CoNi3Pd4 in R-3m, rhombohedral | EAM (force field) | bulk modulus B 164 GPa
BiSbSe3 in R3m, rhombohedral | rev-vdW-DF2 | bulk modulus B 37 GPa
Ag4Br3Cl in Pm-3m, cubic | GFN1-xTB (tight binding) | bulk modulus B 55 GPa
AgCuF4 in P21/c, monoclinic | PET-MAD-S 1.6+D3(BJ) (machine-learned potential) | bulk modulus B 33 GPa
Be2Ge2AsP3 in Pm, monoclinic | PET-OMat-S (machine-learned potential) | bulk modulus B 74 GPa
GeSiO4 in C2221, orthorhombic | DFT (r2SCAN) | bulk modulus B 19 GPa
InAl4GaAs6 in P3m1, trigonal | PET-MAD-S 1.6+D3(BJ) (machine-learned potential) | bulk modulus B 68 GPa
MgIn2TiN4 in P-6m2, hexagonal | DFT-PBEsol | bulk modulus B 152 GPa
Al2In6Sb7As in Cm, monoclinic | PET-OMAD-S (machine-learned potential) | bulk modulus B 45 GPa
In2Ga2AlP5 in R3m | MACE-MPA-0 (machine-learned potential) | bulk modulus B 77 GPa
ZnNi3O4 in Pm-3m, cubic | PET-OMat-S (machine-learned potential) (remark: not the ground state) | bulk modulus B 189 GPa
Ge3Si3N8 in P31c | DFT-PBEsol | bulk modulus B 201 GPa
boron nitride in F-43m, cubic | DFT-PBE | bulk modulus B 374 GPa [experiment: bulk modulus = 377 GPa (synchrotron powder diffraction in a diamond anvil cell to 66 GPa)]
K5Ba2Sb3 in I4/mmm, tetragonal | DFT-PBEsol | bulk modulus B 16 GPa
Ga2ScAlSe6 in R3, rhombohedral | PET-MAD-S 1.6+D3(BJ) (machine-learned potential) | bulk modulus B 75 GPa
Re3Te2Se2Br in P-1, triclinic | PET-OMat-S+D3(BJ) (machine-learned potential) | bulk modulus B 33 GPa